- In7Si2 (C2/m): r²SCAN atomic volume 25.8 A^3/atom
- N4TiZr2 (P21/m): r²SCAN atomic volume 11.1 A^3/atom
- B2NZr2 (R-3m): r²SCAN atomic volume 11.0 A^3/atom
- Ba3O3Sr (P4/nmm): r²SCAN atomic volume 27.7 A^3/atom
- As2GeHf (Cmc21): r2SCAN+rVV10 atomic volume 21.0 A^3/atom
- CuFeO5Rh2 (P-6m2): r2SCAN+U+rVV10 atomic volume 11.2 A^3/atom
- MoN5Zr3 (P21/m): HSE06 atomic volume 11.6 A^3/atom
- Bi4Sn3Sr3 (R-3m), non-spin-polarized: r²SCAN atomic volume 36.3 A^3/atom
- GdNiO2 (C2/m): HSE06 atomic volume 16.1 A^3/atom
- Cr3K4O12Sr (P-3): HSE06 atomic volume 18.1 A^3/atom
- CsFeO4Si (Pmc21): r²SCAN atomic volume 17.1 A^3/atom
- MgAlPO (Pca21): r2SCAN+rVV10 atomic volume 15.6 A^3/atom
- B2FeOs4Sc2W (P4/mbm): r²SCAN atomic volume 13.3 A^3/atom
- Fe7O18Ta3 (P312): r²SCAN atomic volume 12.0 A^3/atom
- diiron nickel tetraoxide (Pmma): r2SCAN+U atomic volume 10.6 A^3/atom
- O5RhSc2 (P2/c): r²SCAN atomic volume 11.6 A^3/atom
- BaK3Mo2Nb2O12 (Fdd2): PBEsol atomic volume 12.5 A^3/atom
- IrNb5Ta6 (Immm): r²SCAN atomic volume 17.6 A^3/atom
- In2SnO4 (P212121): r2SCAN+rVV10 atomic volume 13.5 A^3/atom
- O4ReSr2 (I4/mmm): HSE06 atomic volume 14.0 A^3/atom
- CaNiO5Y2 (P21/c): r2SCAN+U atomic volume 12.8 A^3/atom
- Y6RhO12 (R-3): r²SCAN atomic volume 13.4 A^3/atom
- CrWN2 (R-3m): r²SCAN atomic volume 10.5 A^3/atom
- Fe3Ni24Si5 (Pm-3m): r²SCAN atomic volume 10.6 A^3/atom
- Hf2Mn3Al (P63/mmc): PBEsol atomic volume 14.2 A^3/atom
- AsHfMg2 (P2/m): r2SCAN+rVV10 atomic volume 21.1 A^3/atom
- zircon-type holmium chromate(V): r2SCAN+U atomic volume 12.9 A^3/atom [experiment: volume = 13.21 Å³/atom (diffraction)]
- PrZrCl7 (P-1): r2SCAN+rVV10 atomic volume 27.5 A^3/atom
- InMn2Te5Ti (P1): r2SCAN+rVV10 atomic volume 30.8 A^3/atom
- Cd6Se5Te (Pmm2): r2SCAN+rVV10 atomic volume 29.3 A^3/atom
- BaAgZnO3 (P1): r²SCAN atomic volume 17.8 A^3/atom
- CdMn2Pd9 (P4/mmm): r²SCAN atomic volume 15.2 A^3/atom